Simulation summary

At the DFT (PBEsol) level, AlVO3 [R-3] (-1.5% biaxial strain in the (0001) plane) shows a spin polarisation in the vicinity of the Fermi level of 94.55 %, a maximum local spin moment of 1.436 Bohr magnetons, a strain energy E_s of 5.359 meV per atom and a direction-averaged in-plane stress σ_ip (positive for tension) of -6.565 GPa.
According to DFT (PBEsol), CrTiN2 [Imma] has a volumetric mass density of 5.968 g cm⁻³, a mean NN distance of 2.061 Å, a cell length a of 5.914 Å, a unit-cell edge length b of 8.290 Å and a c of 5.805 Å.
At the PBE+D3(BJ)-ATM level, potassium hexachlorotellurate(IV) [Fm-3m] (at 1 GPa) shows a calculated minimum direct band gap of 2.649 eV.
According to SevenNet-0 (machine-learned potential), cubic perovskite barium zirconium oxide (started as P4mm) has a volume per atom of 15 Å³ per atom. In the lab, BaZrO3 (Pm-3m) shows a volume of 14.73 Å³/atom (diffraction).
At the DFT (PBEsol) level, Zr3GeO8 [P-4m2] shows a directionally averaged hole effective mass (harmonic mean) of 1.280 m0.
According to DFT (PBE), HfTiB2 [P21/m] has a cell length a of 4.764 Å, a unit-cell edge length b of 3.148 Å, a c of 6.371 Å, a volumetric mass density of 8.622 g cm⁻³, a mean NN distance of 2.142 Å and a lattice angle β of the conventional cell of 91.44 deg.
According to EAM (force field), Ni3Pt4Pd [P4mm] has a shear modulus (VRH average) of 62.81 GPa, an isotropic Young's modulus in the Voigt–Reuss–Hill (VRH) scheme of 172.2 GPa, a c11 of 291.0 GPa, a c12 of 196.7 GPa, a c13 of 196.7 GPa and a c33 of 246.2 GPa.
According to DFT (PBEsol), SnMg2GeO6 [Cm] (+1.6% biaxial strain in the (100) plane, other dimensions held) has a mean NN distance of 1.886 Å, a shortest Ge nearest-neighbour distance of 1.722 Å and a largest Ge–ligand distance in the first coordination shell of 1.874 Å.